Computed values

| compound | symmetry | case | experimental value | functional | remark | result |
|---|---|---|---|---|---|---|
| TiSi | Cmmm | Ge substituting for Si, 6.25% Ge | - | GGA-PBE | - | cell length a 3.639 Å; b-axis lattice constant 4.249 Å; lattice parameter c 3.808 Å; average bond length at the dopant site (12 nearest neighbors) 2.795 Å; relative change in volume per atom 0.845 % |
| barium iridium phosphide (BaIr₂P₂) | No. 139 | Ca(Ba) defect, on 1 of 5 sublattice sites | - | GGA-PBEsol | - | cell length a 3.935 Å; lattice parameter c 12.31 Å; average bond length at the dopant site (20 nearest neighbors) 3.554 Å; relative change in volume per atom -1.789 % |
| MnP-type CrP | - | - | a = 5.36, b = 3.11, c = 6.02 Å (on the paper's own axes), density 5.5 g/cm³ (single crystal, 300 K, electrolytic crystals, specific gravity) | GGA-PBEsol | - | cell length a 5.288 Å; b-axis lattice constant 3.024 Å; lattice parameter c 5.898 Å; theoretical density 5.843 g cm⁻³; mean nearest-neighbour distance 2.286 Å; shortest interatomic distance 2.286 Å |
| SnP | I4mm | - | a = 3.831, c = 5.963 Å, density 5.68 g/cm³ (GeP type, tetragonal, high-pressure phase quenched to ambient, powder X-ray diffraction) | GGA-PBEsol | - | cell length a 3.819 Å; lattice parameter c 5.914 Å; theoretical density 5.764 g cm⁻³; mean nearest-neighbour distance 2.612 Å; shortest interatomic distance 2.612 Å |
| Pd5InAs | P4/mmm | Sb substituting for As, 1 in 4 | - | GGA-PBE | - | cell length a 4.073 Å; lattice parameter c 7.132 Å; average bond length at the dopant site (8 nearest neighbors) 2.612 Å; relative change in volume per atom 1.795 % |
| ordered In₀.₅Ga₀.₅Bi | No. 160 | Se(Bi) defect (next to 3 Ga and 1 In), 7.14% Se-doped | - | LDA | - | cell length a 4.558 Å; lattice parameter c 22.32 Å; average bond length at the dopant site (4 nearest neighbors) 2.670 Å; relative change in volume per atom -0.905 % |
| LiAlC | F-43m | - | - | GGA-PBEsol | doubtful | cell length a 4.892 Å; mean nearest-neighbour distance 2.118 Å |
| SnSSe | P3m1 | P substituting for Se (site 1 of 5), 20% P | - | r2SCAN+D3(BJ) | - | cell length a 3.787 Å; lattice parameter c 28.97 Å; average bond length at the dopant site (3 nearest neighbors) 2.428 Å; relative change in volume per atom -2.255 % |
| rutile RuO₂ | - | - | a = 4.497, c = 3.105 Å (rutile), density 6.97 g/cm³ (tetragonal, relative density) | GGA-PBEsol | - | cell length a 4.466 Å; lattice parameter c 3.094 Å; theoretical density 7.160 g cm⁻³; mean nearest-neighbour distance 1.933 Å; shortest interatomic distance 1.933 Å |
| MoWSTe₃ | No. 156 | I(S) defect, on 1 of 4 sublattice sites | - | rev-vdW-DF2 | - | cell length a 3.474 Å; lattice parameter c 13.89 Å; average bond length at the dopant site (3 nearest neighbors) 2.787 Å; relative change in volume per atom 3.992 % |
| 4H-SnSe₂ | No. 186 | ε_biaxial = -3%, strain plane (0001) | - | PBE+D3(BJ) | - | cell length a 3.724 Å; lattice parameter c 12.34 Å |
| niobium tungsten selenide (NbWSe₄) | No. 164 | Bi(Nb) defect, 16.7% Bi-doped | - | r2SCAN+rVV10 | - | cell length a 3.422 Å; lattice parameter c 26.09 Å; average bond length at the dopant site (6 nearest neighbors) 2.843 Å; relative change in volume per atom 2.469 % |
| yttrium scandium tantalum oxide (YScTa₂O₈) | No. 3 | N(O) defect (next to 1 Ta), on 1 of 16 sublattice sites | - | GGA-PBE | - | cell length a 4.979 Å; b-axis lattice constant 5.818 Å; lattice parameter c 5.254 Å; avg. dopant–NN distance 1.977 Å; relative change in volume per atom 1.047 % |
| alpha-Ta₅Si₃ | No. 140 | Ge(Si) defect (9-fold site), 16.7% Ge-doped | - | GGA-PBE | - | cell length a 6.578 Å; lattice parameter c 11.98 Å; average bond length at the dopant site (9 nearest neighbors) 2.634 Å; relative change in volume per atom 0.844 % |
| ordered AlP₀.₈₇₅As₀.₁₂₅ | No. 160 | - | - | GGA-PBE | - | cell length a 3.912 Å; lattice parameter c 76.68 Å |
| δ-SnAu | No. 194 | - | a = 4.328, c = 5.523 Å (hexagonal), density 11.833 g/cm³ (287.8 K, specific gravity of alloy at this composition) | GGA-PBEsol | - | cell length a 4.326 Å; lattice parameter c 5.573 Å; theoretical density 11.61 g cm⁻³; mean nearest-neighbour distance 2.823 Å; shortest interatomic distance 2.787 Å |
| Pt4GeSi3 | Pm | - | - | GGA-PBE | - | cell length a 5.712 Å; b-axis lattice constant 3.649 Å; lattice parameter c 6.048 Å; interaxial angle β in the conventional cell 90.20 degrees |
| titanium vanadium carbide (TiVC₂) | No. 166 | - | - | GGA-PBE | - | cell length a 3.000 Å; lattice parameter c 14.74 Å |
| intermetallic LiMgPtSn | No. 216 | - | a = 6.368 Å (powder X-ray diffraction) | GGA-PBEsol | - | cell length a 6.415 Å |
| InAl5N6 | C2/m | - | - | GGA-PBE | - | cell length a 12.98 Å; b-axis lattice constant 2.962 Å; lattice parameter c 5.959 Å; theoretical density 4.973 g cm⁻³; mean nearest-neighbour distance 2.019 Å; mean In–neighbor distance (6 nearest neighbors) 2.209 Å |
| Li6ZnCl8 | Fm-3m | - | - | GGA-PBE | - | cell length a 10.33 Å |
| PtSeTe | No. 156 | Br(Se) defect, on 1 of 9 sublattice sites | - | GGA-PBEsol | - | cell length a 3.915 Å; lattice parameter c 5.017 Å; average bond length at the dopant site (3 nearest neighbors) 2.720 Å; relative change in volume per atom 1.418 % |
| CaCu5-type Ni₅La | No. 191 | Ba(La) defect, 16.7% Ba-doped | - | GGA-PBE | - | cell length a 5.029 Å; lattice parameter c 3.979 Å; average bond length at the dopant site (18 nearest neighbors) 3.147 Å; relative change in volume per atom 0.965 % |
| In5Ga2Sb7 | R3m | Te substituting for Sb (site 6 of 7), 14.3% Te | - | GGA-PBEsol | - | cell length a 4.560 Å; lattice parameter c 78.73 Å; average bond length at the dopant site (4 nearest neighbors) 2.913 Å; relative change in volume per atom 2.533 % |